{"compound": "Pd4AgInSi", "space_group": "P4/mmm", "method": "PBEsol", "E_f [eV per atom]": -0.55}
{"compound": "fluorite-type barium chloride", "method": "PBEsol", "E_f [eV per atom]": -2.66, "experiment": "BaCl2 (Pnma): formation enthalpy = -858.5 kJ/mol (298 K, experimental value from the JANAF tables)"}
{"compound": "triclinic Li3Ge4Br11", "space_group": "P-1", "method": "r2SCAN+D4", "E_f [eV per atom]": -0.94}
{"compound": "rhombohedral VTiLi2N3", "space_group": "R3m", "method": "r2SCAN", "E_f [eV per atom]": -1.22}